Calculated properties

- HfPtTe₄ in P2/m, no. 10: LDA density of states within about 0.2 eV of the Fermi level 0.428 states/eV per atom
- Mn5Au7 in C2/m: MACE-MPA-0 (machine-learned potential) formation energy -0.1 eV/atom
- Ru₃CuPtNi₇ in Pmmm, no. 47: AM05 (remark: doubtful: it includes the strain energy of another functional's geometry) formation energy 0.2 eV/atom
- α-O in C2/m, -1% uniaxial strain along [010]: HSE06+D3 calculated band gap 4.3 eV
- zirconium molybdate in C2/m, no. 12: r2SCAN+D3(BJ) formation energy -2.6 eV/atom
- TaC in F-43m: PBEsol volume 14 Å³/atom [expt.: TaC (Fm-3m): volume = 11.04 Å³/atom (diffraction)]
- PO₂ in Im3̄, no. 204: r2SCAN+D3(BJ) (remark: doubtful) electron effective mass 6.52 m_e
- C₁₀H₂₂MgN₄O₁₆P₄ in P1̄, no. 2, at 2 GPa: optB86b-vdW calculated band gap 4.3 eV